compound & space group & system & experiment & theory & atomic volume [Å3/atom] \\
\hline
LiCuS & P4/nmm & - & - & DFT-PBEsol & 14.0 \\
ZrVN$_2$Cl & #22 & - & - & DFT-PBEsol & 15.1 \\
ordered InAs$_{0.75}$P$_{0.25}$ & #215 & - & - & DFT-PBE & 28.8 \\
ditantalum silicide (Ta$_2$Si) & #164 & - & - & DFT-PBE & 17.7 \\
ordered Cd$_{0.5}$Zn$_{0.5}$S & #160 & - & - & DFT-PBEsol & 21.8 \\
NiCoTi$_2$Si$_2$ & #38 & biaxially strained by +3% in the (010) plane & - & DFT-PBEsol & 13.1 \\
GaInPSb & #25 & biaxially strained by +2.4% in the (100) plane & - & DFT-PBE & 29.1 \\
fluorite silicon(IV) oxide & - & - & SiO2 (P3121): volume = 12.56 Å³/atom (diffraction) & DFT-PBEsol & 7.9 \\
WBa$_3$S$_6$ & #225 & pressure: 6 GPa & - & PET-MAD-S 1.6 (machine-learned potential) & 26.5 \\
HfSnTe4 & Imma & - & - & DFT-PBEsol & 31.1 \\
Ti4AlInN2 & P-6m2 & - & - & DFT (LDA) & 13.1 \\
BiPb & #187 & - & - & PET-MAD-S 1.6 (machine-learned potential) & 31.7 \\